Calculated properties

tetragonal In$_4$Ga$_3$AlN$_8$ in P-4, neutral V$_{\mathrm{N}}$ (next to 1 Al, 2 Ga and 1 In), 32-atom cell | DFT-PBEsol | calculated widest gap near the Fermi level 1.154 eV | calculated gap between filled and empty levels 0.000 eV
rhombohedral In$_2$O$_3$ in R3m, neutral V$_{\mathrm{O}}$ (site 2 of 3), 35-atom cell | r²SCANh+D4 | calculated widest gap near the Fermi level 1.610 eV | calculated gap between filled and empty levels 1.610 eV [measured: undoped In2O3 (bixbyite, Ia-3): optical gap = 3.71 eV]
orthorhombic ordered Mg$_{0.25}$Zn$_{0.75}$S in Pmm2, under +3% of biaxial strain in the (001) plane | DFT-HSE06 | calculated widest gap near the Fermi level 3.224 eV | calculated gap between filled and empty levels 3.224 eV [measured: Mg0.25Zn0.75S (alloy, P63mc): band gap = 3.95 eV (film, 300 K, optical transmission)]
rhombohedral ReAg$_2$Cl$_6$ in R-3 | HSEsol (remark: doubtful) | calculated widest gap near the Fermi level 2.255 eV